Calculated properties

RPBE run on Mg2Pt2SnSi (P21/m), (101) surface (remark: on (101), nearest to Pt) finished: Ea(H2(g) dissociative adsorption, RPBE) = 0.37 eV, RPBE transition-state energy for H2 dissociation = 0.37 eV, DFT-RPBE energy of side-by-side H2 dissociation products = 0.05 eV
r²SCAN run on BaBeSiO4 (P63) finished: self-trapping energy EST of a hole = 0.71 eV, ε_STH − ε_VBM = 1.91 eV
an estimate of Eu²⁺'s light (r²SCAN+U ΔSCF and a learned potential's force constants) run on F6GeKRb (F-43m) finished: estimated Eu(II) PL linewidth at T = 300 K = 144 meV
PET-MAD run on Cd3TeO6 (P21/c), (001) surface finished: MLIP molecular adsorption energy of H2 (MLIP-relaxed structures) = -0.18 eV
PBE-D3 run on SiH2Me(OMe), 200 °C finished: energy of the transition state on the oxide = 0.68 eV, reaction energy (oxide surface) = -0.17 eV, log₁₀ of the saturation dose for coating the hole, in Pa·s = 9.30, log₁₀(fraction of the slower surface coated) = -2.05
GGA-PBE run on NiS (F-43m) finished: net magnetic moment μ = 0.00 μ_B/atom
DD-RSH-CAM run on burnt lime (CaO) finished: calculated band-gap energy = 7.06 eV; vs experiment: band gap = 7.03 eV
GGA-PBEsol run on B2Ir3Nd (P6/mmm) finished: ρ_calc = 15.23 g cm⁻³, total DOS at the Fermi energy = 0.42 per eV per atom
GGA-PBEsol run on FePrSi (P4/nmm) (remark: 4f moments left out) finished: net magnetic moment μ = 0.00 μ_B/atom
PBEsol run on Ge: germanium with 1 B, 1 C and 1 H added, and 2 Ge removed, structure b6e12f finished: E − E_start = -0.43 eV
r²SCAN+rVV10 with independent particles and HSE06's gap, where absorption reaches 1 per μm run on CsH3Sr (Pm-3m), gap: HSE06, wavelength: 589, thickness: 500 finished: optical absorption edge taken at α = 1 μm⁻¹ = 3.83 eV
GGA-PBE run on FeBe3 (Pm-3m), no spin finished: mean atomic volume = 8.3 Å^3/atom